Simulation summary

Compound; Space group; Case; Functional; Remark; Result; observed
Zr₆NiGa₂; #189; under 6 GPa; OFR2; -; calculated band gap 0.00 eV; -
Pb2FeNbO6; P4/mmm; -; r²SCAN; without LO-TO splitting; highest zone-center phonon 682 cm⁻¹; -
ScV₃Ru₄; #123; -; OFR2; -; calculated band gap 0.00 eV; -
PtPbBiO₆; #149; (0001) plane strained biaxially by +2.4%; r²SCAN; -; calculated band gap 0.00 eV; -
Ti₂Mo₃WC₃; #156; -; LDA; -; calculated band gap 0.00 eV; -
Cd₂SiGeP₄; #82; -; HSE06; -; calculated band gap 2.11 eV; -
W2Ti2Ge3Si5; P4mm; -; HSEsol; -; volume 14.0 Å³ per atom; -
tetradymite-type Bi₂Se₂Te; -; +1.5% equibiaxial strain in (0001), other strain components zero; PET-OMat-S+D3(BJ) (machine-learned potential); without LO-TO splitting; highest zone-center phonon 156 cm⁻¹; unstrained Bi2Se2Te (rhombohedral tetradymite-type, R-3m): highest zone-centre phonon 159 cm⁻¹ (300 K, polarised micro-Raman)
Zn₂TiPbO₆; #146; -; WC; -; bulk modulus 176 GPa; -
Mg₃Ir₂Cu; #65; -; r2SCAN+rVV10; -; volume 14.6 Å³ per atom; -
CrAs₂; #12; ε = +4.5% along [001], all other strain components zero; HSEsol; -; calculated band gap 0.00 eV; -
Cu₃Sn₄; #12; in the unit cell of Au₃Sn₄; LDA; -; density of states within about 0.2 eV of the Fermi level 0.483 states/eV per atom; -
CuAu-ordered GaAlAs2; P-4m2; -; PBEsol+D3(BJ); doubtful: it includes the strain energy of another functional's geometry; energy relative to the R3m structure 2.34 meV/atom; -
Cs₂NaInH₆; #225; under 3 GPa; r²SCAN; without LO-TO splitting; highest zone-center phonon 1431 cm⁻¹; -
HgZnSe2; I-42d; at 4.5 GPa; r²SCAN; -; volume 24.2 Å³ per atom; -
RbBC; P63/mmc; -; TM; -; density of states within about 0.2 eV of the Fermi level 0.057 states/eV per atom; -
TlCdInI₆; #149; -; r²SCAN; -; volume 42.8 Å³ per atom; -
Ta₂W₂S₇Se; #156; -; r2SCAN+rVV10; -; "density 7.507 g/cm³; mean distance to the nearest neighbour 2.452 Å; lattice constant a 3.318 Å; lattice constant c 23.96 Å; mean distance from the W site to its 6 nearest neighbours 2.430 Å"; -
Cu3Au-type NbIr₃; -; ε = +3% along [111], all other strain components zero; HSE06; -; "density of states within about 0.2 eV of the Fermi level 0.247 states/eV per atom; mean Fermi velocity 7.952 10⁵ m/s; energy relative to the unstrained cell 27.93 meV/atom; uniaxial stress, positive in tension 19.58 GPa"; -
chalcopyrite LiInTe₂; -; +2.4% equibiaxial strain in (110), other strain components zero; GGA-PBEsol; -; "lowest optical phonon at the zone centre (negative if imaginary) 42.20 cm⁻¹; mean electronic relative permittivity 7.277; long-wavelength refractive index (mean over directions) 2.697"; -
Mo₃S₃Se₂Te; #156; -; BEEF-vdW; -; formation energy -0.67 eV per atom; -
TaMo₅; #65; under 5 GPa; HSEsol; -; calculated band gap 0.00 eV; -
RbCsO; #216; -; GGA-PBEsol; -; calculated smallest direct gap 2.237 eV; -
Ca₃AlO; #221; -; r²SCAN; -; formation energy -1.40 eV per atom; -